Computed values

Within GFN1-xTB (tight binding), Ga3Al3As5Sb [Cm] ((001) in-plane biaxial strain of -1%) is found to have a volume of 23.2 Å³/atom.

Within MACE-MPA-0 (machine-learned potential), ordered Ge0.5Si0.5O2 [C2] (uniaxial strain ε = -1.5% along [001]) is found to have a volume of 16.3 Å³/atom.

Within PBE+D3(BJ), AlCl3 [C2/m] ((001) in-plane biaxial strain of -0.75%) is found to have an energy relative to the unstrained cell of 0.857 meV/atom and a mean in-plane stress, positive in tension of -0.741 GPa.

Within HSE06@PBE, HfSnO4 [P-3m1] ((0001) in-plane biaxial strain of +1%) is found to have a calculated band gap of 3.45 eV.

ScGe2SbTe5 [P3m1] was studied in r2SCAN+rVV10, where its calculated smallest direct gap equals 0.409 eV.

NaGeVO4 [Pnma] was studied in DFT (r2SCAN), where its largest spin moment on one atom equals 1.830 μB.

B4NP3 [R3m] was studied in DFT (r2SCAN) (remark: without LO-TO splitting), where its highest zone-center phonon frequency equals 981 cm-1.

Within DFT (LDA), L11 PtCu [R-3m] (+1% biaxial strain in the (0001) plane) is found to have a density of states within about 0.2 eV of the Fermi level of 0.409 states/eV per atom, a mean Fermi velocity of 7.503 10⁵ m/s and a mean in-plane stress, positive in tension of 4.508 GPa.

CaNiBO4 [Ccc2] was studied in PBE+U, where its formation energy equals -2.35 eV/atom.

La4Se3S2O2 [Amm2] was studied in PW91, where its formation energy equals -2.22 eV/atom.

Within DFT (PBEsol), Mo2NbCN2 [Pm] ((001) in-plane biaxial strain of -3.6%) is found to have a density of states within about 0.2 eV of the Fermi level of 0.360 states/eV per atom, an energy relative to the unstrained cell of 39.42 meV/atom and a mean in-plane stress, positive in tension of -16.37 GPa.

Nb2W3 [Fmmm] ((001) in-plane biaxial strain of -3%) was studied in DFT (PBEsol), where its volume equals 15.8 Å³/atom.

Within CHGNet 0.3.0 (machine-learned potential), L12 Pt3Al (lattice fixed to that of Pt3In) is found to have a bulk modulus of 137 GPa.

Li5NCl2 [R-3m] (at p = 12 GPa) was studied in DFT (PBE), where its calculated smallest direct gap equals 2.848 eV.

cubic BaTiO3 [Pm-3m] was studied in PW91, where its volume equals 13.0 Å³/atom. Measurements on it find a volume of 12.86 Å³/atom (diffraction).

Within DFT (PBEsol), VC [P-6m2] is found to have a lowest optical phonon at the zone centre (negative if imaginary) of 515.4 cm⁻¹.

TaMo [Pm-3m] (+0.5% biaxial strain in the (111) plane) was studied in SevenNet-l3i5 (machine-learned potential), where its volume equals 17.0 Å³/atom.

Within hybrid DFT (HSE06), ordered K1.5Na1.5Cu3As2 [Cm] is found to have a calculated band gap of 1.52 eV.

Within DFT (PBEsol), NiTa2 [Fm-3m] is found to have a lowest optical phonon at the zone centre (negative if imaginary) of 160.2 cm⁻¹.

Within MACE-MPA-0+D3(BJ) (machine-learned potential), Ga8SnGeO16 [P-1] (-3% biaxial strain in the (010) plane) is found to have a volume of 11.2 Å³/atom.

Sn3C3Si2 [P3m1] was studied in PET-OMAD-S (machine-learned potential) (remark: doubtful: it relaxed to a cell whose proportions differ from the given one's by over 8%; without LO-TO splitting), where its highest zone-center phonon frequency equals 790 cm-1.

Li2GaAlO4 [C2/m] was studied in DFT (PBE), where its shortest distance from O to its first shell of neighbours equals 1.939 Å and its longest distance from O to its first shell of neighbours equals 2.207 Å.

SbNbCl8 [Cmmm] was studied in optB88-vdW, where its calculated band gap equals 1.03 eV.

Within DFT (PBE), Hf2Zr2CN2 [R3m] ((0001) in-plane biaxial strain of -0.75%) is found to have a density of states within about 0.2 eV of the Fermi level of 0.432 states/eV per atom, an energy relative to the unstrained cell of 1.824 meV/atom and a mean in-plane stress, positive in tension of -3.093 GPa.

t-HfO2 ((001) in-plane biaxial strain of -1.6%) was studied in SevenNet-l3i5 (machine-learned potential), where its energy relative to the unstrained cell equals 10.14 meV/atom and its mean in-plane stress, positive in tension equals -9.119 GPa.

AlYO3 [P3m1] was studied in SevenNet-0 (machine-learned potential) (remark: without LO-TO splitting), where its highest zone-center phonon frequency equals 777 cm-1.

Within PET-MAD-S 1.6 (machine-learned potential), Be3ZnS2Se2 [I4/mmm] is found to have a volume of 14.9 Å³/atom.

Ge3Si2C [I-4m2] was studied in DFT (LDA), where its lowest optical phonon at the zone centre (negative if imaginary) equals 88.03 cm⁻¹.

FeGeSi [Ima2] (in the ferromagnetic phase) was studied in DFT (PBE), where its density of states within about 0.4 eV of the Fermi level equals 0.491 states/eV per atom, its spin polarisation near the Fermi level equals -29.75 % and its largest spin moment on one atom equals 1.067 μB.

A nanosheet of GeC (uniaxial ε = +1.6% along the shortest lattice translation) was studied in DFT (PBEsol), where its electron affinity equals 2.88 eV.

LiNaClBr [R3m] (+3% biaxial strain in the (0001) plane, other dimensions held) was studied in DFT (PBE), where its energy relative to the unstrained cell equals 6.601 meV/atom and its mean in-plane stress, positive in tension equals 1.492 GPa.

A sheet of BiI3 was studied in PW91, where its ionization energy equals 6.43 eV.